## (001)-oriented monoclinic Pd$_2$PbBi surface (space group Cm, No. 8)
the study of adsorption in the RPA (on RPBE's orbitals and structures) results
energy of CO on one atom less that at its best other site, in the RPA: -0.20 eV
energy of H on one atom less that at its best other site, in the RPA: 0.19 eV

## Zn3TeSe2 (space group Cc)
r2SCAN+rVV10 results
energy of the cheapest swap of two unlike atoms: 5.05 eV

## monoclinic ZrMoO$_5$ (space group C2/c, No. 15)
HSE06 results
remark: without LO-TO splitting
highest zone-center phonon: 1008 cm-1

## rhombohedral CdCN$_2$ (space group R$\bar{3}$m, No. 166)
the study of doping limits (r2SCAN+rVV10, against HSE06's band edges) results
n-type doping limit below the conduction-band bottom: 0.96 eV
p-type doping limit above the valence-band top: 0.35 eV

## triclinic ReAs$_4$ (space group P$\bar{1}$, No. 2)
HSE06 results
calculated band gap: 0.3 eV

## monoclinic AuRuTe$_4$ (space group P2/m, No. 10)
r2SCAN results
magnetic moment: 0.0 μB/atom

## Sn2As2Se5 (space group P-3m1)
HSE06+D3 results
calculated band gap: 0.3 eV

## (0001)-oriented rhombohedral NiSnO$_3$ surface (space group R$\bar{3}$, No. 148)
the study of adsorption in HSE06+D4 (starting from r2SCAN's structures) results
adsorption energy of OH by HSE06+D4: 1.39 eV

## tetragonal Fe$_7$Ge (space group I4/mmm, No. 139)
r2SCAN results
volume: 12 Å³/atom

## triclinic Hf$_7$N$_8$ (space group P$\bar{1}$, No. 2)
r2SCAN+rVV10 results
formation energy: -2.0 eV/atom

## monoclinic CuZnZrTe$_3$ (space group C2/m, No. 12)
r2SCAN+rVV10 results
bulk modulus: 27 GPa

## triclinic Y$_{11}$WF$_{36}$ (space group P1, No. 1)
r2SCAN results
calculated band gap: 2.6 eV

## monoclinic BiSb$_3$Te$_6$ (space group Cm, No. 8)
HSE06 results
calculated band gap: 0.5 eV
observed: BiSb3Te6 (alloy, R-3m): band gap 0.17 eV (FTIR absorption edge)

## monoclinic Au$_2$CdIn (space group Pm, No. 6)
r2SCAN results
formation energy: -0.2 eV/atom

## tetragonal Ta$_5$Ga$_2$Si (space group I4/mcm, No. 140), interstitial nitrogen
r2SCAN results
binding energy of one added N atom: 1.48 eV
volume that one added N atom takes up: 7.4 Å³
change of the cell's net moment with one N atom added: 0.00 μB

## K2Zn3O4 (space group C2/c)
HSE06 results
calculated band gap: 3.1 eV

## orthorhombic La$_3$CuSi$_2$ (space group Pnma, No. 62)
r2SCAN+rVV10 results
density: 5.71 g/cm³
energy above competing phases: 7 meV/atom
cohesive energy: 5.05 eV/atom
states at Fermi level: 0.51 per eV per atom

## cubic CaNb$_2$O$_6$ (space group Pm$\bar{3}$, No. 200)
HSE06 results
formation energy: -2.9 eV/atom
observed: CaNb2O6 (Pbcn): formation enthalpy -2664 kJ/mol (powder, 298.15 K)

## 2H-CdI$_2$
r2SCAN+rVV10 results
volume: 36 Å³/atom
observed: CdI2 (P3m1): volume 35.47 Å³/atom (diffraction)

## tetragonal Ga$_2$GeSe (space group I$\bar{4}$2d, No. 122)
an optimally tuned hybrid (PBE-based) results
tuned share of exact exchange at short range: 24.9 %
spread of the Wannier function that it's tuned on: 4.49 Å²

## orthorhombic Ba$_2$PtO$_3$ (space group Immm, No. 71)
r2SCAN+rVV10 results
density: 8.23 g/cm³
energy above competing phases: -8 meV/atom
cohesive energy: 5.40 eV/atom

## MgCdO2 (space group R-3m)
r2SCAN results
volume: 11 Å³/atom

## monoclinic CaLaCrMoO$_6$ (space group Pc, No. 7)
r2SCAN results
shear modulus: 82 GPa
Young's modulus: 214 GPa

## rhombohedral K$_4$CaF$_6$ (space group R$\bar{3}$c, No. 167)
r2SCAN results
volume: 18 Å³/atom

## YAlC (space group Cmcm), face: (0 1 0)
vdW-DF3-opt2 results
surface energy of the lowest termination of (010): 0.88 J/m²
work function of the lowest termination of (010): 3.08 eV

## tetragonal Co$_2$ZnSi (space group P4/mmm, No. 123)
r2SCAN results
volume: 11 Å³/atom

## orthorhombic Y$_2$ZnS$_4$ (space group Pnma, No. 62)
r2SCAN results
shear modulus: 29 GPa
Young's modulus: 78 GPa

## CaPdZn (space group Pnma)
BEEF-vdW results
volume: 21 Å³/atom

## cubic Cs$_2$HgTe (space group Fm$\bar{3}$m, No. 225)
r2SCAN results
volume: 46 Å³/atom

## RuTaO4 (space group I41md), share: 10
HSE06 with 10% exact exchange results
band gap by HSE06 with 10% exact exchange: 0.00 eV

## (100)-oriented monoclinic Pd$_8$Au$_2$Al surface (space group C2/m, No. 12)
r2SCAN results
surface energy: 1.6 J/m2

## tetragonal ordered AgIn$_{0.5}$Ga$_{0.5}$S$_2$ (space group I$\bar{4}$, No. 82)
HSE06+D3 results
volume: 22 Å³/atom